compound  symmetry  case  measured  functional  remark  result
rock salt hafnium(III) nitride  #225  -  volume = 11.53 Å³/atom (diffraction)  DFT-r2SCAN  -  volume per atom 11 Å3/atom
WRuO4  Cmmm  -  -  DFT-PBEsol  -  a 6.756 Å; cell parameter along the b axis 6.829 Å; cell parameter along the c axis 2.781 Å; D_calc 9.031 g/cm3; mean nearest-neighbour (NN) spacing 1.956 Å; shortest bond length from O to its first coordination sphere 1.923 Å
Li4AgF5  C2/m  +1.5% biaxial strain in the (001) plane  -  DFT-PBE  doubtful  orientationally averaged effective hole mass (harmonic average) 8.486 mₑ
Sr2NbSnO6  P4/mmm  -  -  DFT-PBEsol  -  volume per atom 13 Å3/atom
ordered Ge0.75Si0.25  #186  -  -  DFT-PBE  -  formation enthalpy 0.0 eV atom⁻¹
Ca3AsSb  Pm-3m  +2.4% uniaxial strain along [110]  -  DFT-PBEsol  -  D_calc 3.263 g/cm3; mean nearest-neighbour (NN) spacing 2.933 Å; shortest bond length from Sb to its first coordination sphere 3.787 Å; distance from Sb to its farthest first-shell neighbor 3.927 Å; average transverse strain -0.646 %
zinc silicon nitride (ZnSiN2)  #160  (0001) in-plane biaxial strain of -1.6%  -  HSE06@PBE  -  computed lowest direct bandgap 2.332 eV
ordered Zr0.75Ti0.25Si  #6  -3% strain along the [010] axis, no transverse cell relaxation  -  DFT-r2SCAN  -  mean nearest-neighbour (NN) spacing 2.533 Å; shortest bond length from Si to its first coordination sphere 2.395 Å; distance from Si to its farthest first-shell neighbor 2.958 Å
CsCl-type TiRu  -  (110) in-plane biaxial strain of +0.8%  unstrained TiRu (Pm-3m): volume = 14.42 Å³/atom (diffraction)  DFT-PBEsol  -  volume per atom 14 Å3/atom
VSe  Fm-3m  started as R-3m  -  DFT (LDA)  not the ground state  average DOS within approximately ±0.2 eV of the Fermi level 1.606 states/eV per atom; Fermi-surface average of v_F 1.967 10⁵ m/s; spin polarization around the Fermi energy 83.23 %; largest on-site spin moment 2.637 Bohr magnetons
CoNi2Sn6  I4/mmm  -  -  DFT-PBE  -  volume per atom 20 Å3/atom
HgMnSeTe  #156  -  -  DFT-PBE  -  total magnetic moment per atom 1.2 Bohr magnetons per atom
ordered In0.5Ga0.5S0.5Se0.5  #187  -  -  rVV10  -  electron effective mass m* 0.07 mₑ
ZnAl  Cm  -  -  DFT-PBEsol  -  formation enthalpy 0.0 eV atom⁻¹
CaCd2ZnO4  Pm  -  -  DFT-PBE  -  electron effective mass m* 0.18 mₑ
MgHgS2  R3m  -  -  HSE06@PBE  -  computed band gap 1.7 eV
Ag2CoVO4  #13  -  -  DFT-r2SCAN  -  largest on-site spin moment 2.630 Bohr magnetons
3C-SiC  F-43m  -1.5% uniaxial strain along [001]  unstrained SiC (zincblende, F-43m): electron mass = 0.31 m_e  DFT (LDA)  doubtful: the result may have an error that comes from the set-up or the analysis  electron effective mass m* 0.30 mₑ
Nb2W2Mo  #8  (001) in-plane biaxial strain of -3%  -  DFT-r2SCAN  -  average DOS within approximately ±0.2 eV of the Fermi level 0.474 states/eV per atom; E(ε) − E(0) 28.44 meV atom⁻¹; average in-plane normal stress (+ tensile, − compressive) -9.202 GPa
ordered In0.8Al0.2P0.2As0.8  #8  -  -  DFT-r2SCAN  -  volume per atom 27 Å3/atom
LiCrSSe  Cm  -  -  DFT-PBEsol  -  total magnetic moment per atom 0.0 Bohr magnetons per atom
Pt2BeAg  #225  -  -  DFT-PBE  -  formation enthalpy -0.1 eV atom⁻¹
ordered AgGa0.5Al0.5Te2  #82  -  -  PET-OMat-S (machine-learned potential)  -  formation enthalpy -0.3 eV atom⁻¹
dialuminum tritelluride (Al2Te3)  #9  -  Al2Te3 (phase not stated): formation enthalpy = -78 kcal/mol (298 K, combustion microbomb calorimetry)  DFT (LDA)  -  formation enthalpy -0.4 eV atom⁻¹